CdHfN2 in R-3m, on the lattice of MgHfN2 | LDA (remark: without LO-TO splitting) | highest Γ-point phonon frequency 703 cm^-1
Cu2Ga2STe3 in C2, +3.6% shear strain between [100] and [010] | PBEsol (remark: without LO-TO splitting) | highest Γ-point phonon frequency 310 cm^-1
Mo<sub>2</sub>Nb<sub>3</sub>N<sub>5</sub> in P-6m2 | PET-OMat-S (machine-learned potential) (remark: without LO-TO splitting) | highest Γ-point phonon frequency 657 cm^-1
alpha-cristobalite silica, -0.5% biaxial strain in the (001) plane | PBEsol (remark: without LO-TO splitting) | highest Γ-point phonon frequency 1182 cm^-1 [expt.: unstrained SiO2 (P41212): highest zone-centre phonon 1196 cm⁻¹ (powder, infrared spectroscopy)]
TaAgCu2 in P4/mmm | PBEsol (remark: without LO-TO splitting) | highest Γ-point phonon frequency 222 cm^-1
molybdenum dinitride (MoN<sub>2</sub>) in P6<sub>3</sub>/mmc, at 5 GPa | PBEsol (remark: without LO-TO splitting) | highest Γ-point phonon frequency 1165 cm^-1
TaPt in P4/nmm | r2SCAN (remark: without LO-TO splitting) | highest Γ-point phonon frequency 183 cm^-1
tricalcium silicate (Ca<sub>3</sub>SiO<sub>5</sub>) in P-43m, on the lattice of Ca3GeO5 | LDA (remark: without LO-TO splitting) | highest Γ-point phonon frequency 891 cm^-1